Q: What does DFT (PBE) give for CoNiSi4 in P4/mmm (-1% uniaxial strain along [001])?
A: The DOS within ~0.2 eV of EF is 0.191 states/eV per atom, the elastic strain energy is 0.459 meV atom⁻¹ and the applied uniaxial stress (σ > 0 for tension) is -1.126 GPa.

Task: estimate the DFT-LDA result for K2CaH2Cl2 in P4/mmm.
Answer: calculated bandgap 3.2 eV

Q: What does DFT (PBE) give for TiSiN in I41md (+0.8% equibiaxial strain in (001))?
A: The V/N is 12 Å³/atom.

Q: What does PET-OMat-S (machine-learned potential) give for CdHgS2 in R3m (remark: without LO-TO splitting)?
A: The ω_max(Γ) is 275 1/cm.

Task: estimate the DFT (PBEsol) result for Cu5FBr4 in I4/mmm (at 6 GPa).
Answer: DOS within ~0.2 eV of EF 0.080 states/eV per atom

Q: What does SCAN give for Si3C2Ge in Cmc21?
A: The DOS within ~0.4 eV of EF is 0.193 states/eV per atom.

Q: What does optB88-vdW give for WCo3Si4 in R3 (remark: doubtful: it includes the strain energy of another functional's geometry)?
A: The ΔHf is -0.3 eV per atom.

Q: What does r2SCAN meta-GGA give for AgSb in P63/mmc (remark: doubtful: it includes the strain energy of another functional's geometry)?
A: The ΔHf is 0.1 eV per atom.

Task: estimate the DFT (PBEsol) result for BiSb3SeTe5 in Imm2 (+0.75% equibiaxial strain in (001)).
Answer: DOS within ~0.2 eV of EF 0.583 states/eV per atom, elastic strain energy 0.851 meV atom⁻¹ and average in-plane normal stress (+ tensile, − compressive) 0.566 GPa

Task: estimate the DFT (PBEsol) result for Hf4CoIr3Sb4 in P-43m (under uniaxial strain of +1.5% in the [111] direction).
Answer: effective mass of electrons 1.81 m_0

Task: estimate the r2SCAN meta-GGA result for BAl2N3 in P3m1.
Answer: frequency of the lowest Γ-point optical mode (negative values denote imaginary frequencies) 188.1 1/cm and average ε∞ 4.491

Q: What does DFT (PBEsol) give for InTaO4 in I41/amd (remark: without LO-TO splitting)?
A: The ω_max(Γ) is 873 1/cm.
In the lab, InTaO4 (P2/c) shows a highest zone-centre phonon of 829 cm⁻¹ (powder, Raman scattering).

Q: What does HSE06@PBE give for BaSrHf2O6 in P4/mmm (applied [001]–[110] shear of +2.25%)?
A: The calculated bandgap is 5.3 eV.

Task: estimate the DFT (PBE) result for RuRhCo2 in P3m1 (+0.75% biaxial strain in the (0001) plane).
Answer: net magnetic moment μ 0.8 μB/atom

Q: What does DFT (PBE) give for Co5Pt3Pd2 in P2/m (spin-polarized, FM)?
A: The DOS within ~0.4 eV of EF is 1.171 states/eV per atom, the spin polarisation near the Fermi level is -62.76 % and the largest local magnetic moment (spin contribution) is 1.866 Bohr magnetons.

Task: estimate the revPBE+D3(BJ) result for Ga2TeSe in P-6m2 (under uniaxial strain of -3% in the [1-100] direction) (remark: doubtful).
Answer: effective mass of electrons 0.08 m_0

Task: estimate the MACE-MPA-0+D3(BJ) (machine-learned potential) result for CsSnI2Br in P4/mmm (+0.8% equibiaxial strain in (001)).
Answer: elastic strain energy 0.798 meV atom⁻¹ and average in-plane normal stress (+ tensile, − compressive) 0.349 GPa

Task: estimate the WC result for TaNi3 in I4/mmm (in the TaPd3 lattice).
Answer: net magnetic moment μ 0.0 μB/atom

Q: What does HSE06@PBE give for SrHfO3 in Imma (under uniaxial strain of -1% in the [100] direction)?
A: The calculated bandgap is 5.8 eV.
When unstrained SrHfO3 (cubic perovskite, Pm-3m) is measured, the band gap is 6.1 eV.

Task: estimate the DFT (PBEsol) result for HgPbSe2 in P4/mmm.
Answer: mass density 9.167 g cm⁻³, mean nearest-neighbor separation 2.937 Å, lattice parameter a 4.177 Å, unit-cell parameter c 5.874 Å and mean bond length between the Se site and its 6 nearest neighbours 2.948 Å

Task: estimate the LDA (VWN) result for beta-InSe.
Answer: calculated lowest direct band-gap energy E_dir 0.148 eV
In experiments on it, the band gap is 1.27 eV (300 K, optical absorption).

Q: What does Stillinger-Weber (force field) give for Cd5HgTe6 in P3m1 (remark: without LO-TO splitting)?
A: The ω_max(Γ) is 203 1/cm.

Task: estimate the DFT (PBEsol) result for an isolated sheet of Cr2F3Cl3 (in-plane uniaxial ε = +0.8%, ⊥ shortest lattice translation).
Answer: largest local magnetic moment (spin contribution) 2.716 Bohr magnetons, elastic strain energy 0.202 meV atom⁻¹ and σ2D (uniaxial, tensile positive) 0.385 N/m

Q: What does DFT (PBE) give for Nb2ZrTiO8 in Pmm2?
A: The largest local magnetic moment (spin contribution) is 0.508 Bohr magnetons.

Task: estimate the MACE-MPA-0 (machine-learned potential) result for LaYAl2O6 in P4/mmm.
Answer: single-crystal elastic constant C44 135.9 GPa

Task: estimate the DFT-LDA result for KBiTi2O6 in Pmm2.
Answer: calculated bandgap 2.4 eV
In experiments on K0.5Bi0.5TiO3 (alloy, P4mm), the optical gap is 3.01 eV (ceramic, direct, UV-visible).

Q: What does CHGNet 0.3.0 (machine-learned potential) give for Pb2TiSnO6 in Fm-3m (+1% uniaxial strain along [001])?
A: The V/N is 13 Å³/atom.

Task: estimate the DFT (PBEsol) result for SiO2 in C2/c.
Answer: effective mass of electrons 0.54 m_0
Experimentally, SiO2 (amorphous) has an electron mass of 0.5 m_e (film, tunnelling effective mass, thermally grown thin oxide, Fowler-Nordheim tunnelling).

Task: estimate the DFT (PBE) result for Ag2H2OS in Pm.
Answer: V/N 16 Å³/atom

Q: What does DFT (PBEsol) give for Sc2InN3 in P-3m1?
A: The ΔHf is -1.5 eV per atom.

Task: estimate the DFT (PBE) result for NbVW2S4Se4 in P-6m2.
Answer: net magnetic moment μ 0.1 μB/atom

Task: estimate the DFT (PBEsol) result for W2Si3C5 in R3m (under uniaxial strain of -1% in the [0001] direction).
Answer: avg. transverse strain εT 0.253 %